First-principles data

Formula	Space group	observed	Theory	Remark	Calculated band gap [eV]
Cd2Sn2As3P	C2, monoclinic	-	HSE06	-	0.5
HfOS	P2_13, cubic	-	HSE06	-	4.0
MgZn3Te4	I-42m	MgZn3Te4 (alloy, F-43m): band gap 2.4 eV (UV-vis-NIR transmittance)	HSE06	-	2.5
CdAlSbS	Pca2_1, orthorhombic	-	DD-r²SCANH with spin-orbit coupling	-	2.1
rock-salt GeSe	Fm-3m	GeSe (orthorhombic, Pnma): band gap 1.1 eV (indirect)	HSE06	-	0.1
KSmO2	R-3m	-	HSE06	4f levels left out	5.3
Ba2MnTeO6	Fm-3m, cubic	-	r²SCAN+U	-	1.6
S	Pbcn, orthorhombic	S (native sulfur, Fddd): band gap 2.6 eV (approximate)	r²SCAN+D4	-	2.5
sodium tin fluoride (NaSnF5)	C2/c, monoclinic	-	HSE06	-	7.0
MgZn3S4	P-43m	Zn0.75Mg0.25S (alloy, P63mc): band gap 3.95 eV (film, 300 K, optical transmission)	HSE06	-	3.6
ordered Mg0.25Zn0.75Se	I-42m, tetragonal	-	HSE06	-	2.7